Simulation summary

crystal & symmetry & case & theory & calculated band gap [eV] & experimental value \\
\hline
Zn2SeS & P3m1 & 2 + 2 superlattice & PBE & 1.32 & - \\
Th2SiGeTe2 & P4/nmm & 2 + 2 superlattice & PBEsol & 0.00 & - \\
ordered Cd$_{0.25}$Mg$_{0.75}$Se & Cm & - & HSE06@PBE & 2.83 & - \\
ordered Sc$_{0.5}$Al$_{0.5}$BN$_{2}$ & P3m1 & superlattice, 1/1 stacking & LDA (VWN) & 1.82 & - \\
MgCl$_{2}$ & - & isolated sheet, bilayer, parallel stacking, Cl over Cl & LDA & 5.60 & - \\
rhombohedral AlLaO3 & R-3c & - & GW (G0W0 from PBE) & 5.83 & band gap 5.6 eV (perovskite) \\
ordered Hf$_{0.5}$Zr$_{0.5}$Ge$_{0.5}$Si$_{0.5}$O$_{4}$ & P2 & superlattice, 2/2 stacking & HSE06@PBE & 6.31 & - \\
Y$_{2}$GaN$_{3}$ & P-3m1 & - & HSE06@PBE & 2.09 & - \\
ordered W$_{0.5}$Mo$_{0.5}$SeS & P-6m2 & superlattice, 2/2 stacking & LDA & 0.78 & W0.5Mo0.5SeS (alloy, P63/mmc): optical gap 1.74 eV (nanostructure, UV-Vis absorbance) \\
InS & - & isolated sheet, double layer, 180° relative rotation, S facing a hollow of the other layer & PBE+D3(BJ) & 1.38 & - \\
In2Al2P2BiSb & Pc & 2 + 2 superlattice & r2SCAN & 0.00 & - \\
Cs$_{4}$PdPtC$_{4}$ & P-3m1 & superlattice, 2/2 stacking & r2SCAN & 1.60 & - \\
cubic AlAs & - & - & HSE06@PBE & 2.10 & band gap 2.16 eV (approximate) \\
CrFeC2 & P-6m2 & - & r2SCAN & 0.00 & - \\
matlockite-type BaFI & - & - & PBE & 3.89 & - \\
IrPtCo$_{2}$Si$_{4}$ & Pm & superlattice, 1/1 stacking & WC & 0.00 & - \\
SrGaSi & Pmna & superlattice, 2/2 stacking & PBEsol & 0.00 & - \\
BiSbSeTe$_{2}$ & - & isolated sheet, 2L, parallel, top-layer Te over bottom-layer Sb & HSE06 & 0.79 & - \\
Li$_{4}$GaBSb$_{2}$ & R-3m & superlattice, 1/1 stacking & HSE06 & 0.00 & - \\
ordered Y$_{2}$Al$_{0.5}$In$_{0.5}$N$_{3}$ & Pmmm & superlattice, 1/1 stacking & PBE0@PBE & 2.82 & - \\
ordered AlSb$_{0.5}$As$_{0.5}$ & P-4m2 & superlattice, 1/1 stacking & PBE+D3(BJ) & 0.74 & - \\
ordered Sn$_{0.5}$Ge$_{0.5}$Se$_{0.5}$S$_{0.5}$ & Pm & superlattice, 2/2 stacking & GW (G0W0 from PBE) & 0.88 & - \\
ordered SnTe$_{0.5}$S$_{1.5}$ & C2 & - & GW (G0W0 from PBE) & 2.48 & - \\
ordered Rb$_{0.5}$Na$_{0.5}$HO & Pm & - & HSE06@PBE & 4.34 & - \\